Calculated properties

body-centered cubic K
functional: PET-OMat-S (machine-learned potential)
volume: 72.9 Å3/atom
observed: volume = 75.62 Å³/atom (diffraction)

Al2 Ir1 Rh1 [P4/mmm, #123], +2% biaxial strain parallel to (001)
functional: revTPSS
calculated bandgap energy: 0.00 eV

Mo1 N4 Ta1 W2 [P3m1, #156], -1.2% axial strain in the [1-100] direction
functional: PBEsol
volume: 10.1 Å3/atom

As1 Nb2 P1 [Imm2, #44], +1.5% axial strain in the [001] direction
functional: PBEsol
volume: 16.4 Å3/atom

VNb2TaO8 [P2/m]
functional: MACE-MPA-0 (machine-learned potential)
remark: without LO-TO splitting
highest Γ-point phonon frequency: 691 cm⁻¹

Ge1 Ir2 Pd2 Si3 [Pm, #6]
functional: PET-OMat-S (machine-learned potential)
remark: without LO-TO splitting
highest Γ-point phonon frequency: 395 cm⁻¹

N4 Ti2 W1 Zr1 [P2/m, #10], using the CrTi2ZrN4 cell parameters
functional: PBE
calculated bandgap energy: 0.00 eV

Al1 As1 In1 Sb1 [Pmm2, #25], (100) in-plane biaxial strain of +1.5%, no out-of-plane cell relaxation
functional: PBE
lowest optical-branch frequency at the BZ center (negative for an imaginary mode): 59.72 cm⁻¹

Ga4 S2 Se1 Te1 [P3m1, #156]
functional: PBE+D3(BJ)
bulk modulus: 32 GPa

C2 Hf5 N4 Ti1 [P-3m1, #164]
functional: PBEsol
heat of formation: -1.66 eV per atom

β-Si3N4
functional: HSE06
calculated lowest direct band-gap energy E_dir: 5.958 eV
observed: Si3N4 (γ, spinel, Fd-3m): band gap = 5.05 eV (direct)

Co4 Mo1 W1 [F-43m, #216]
functional: PBE
remark: doubtful
net spin moment: 0.30 μB/atom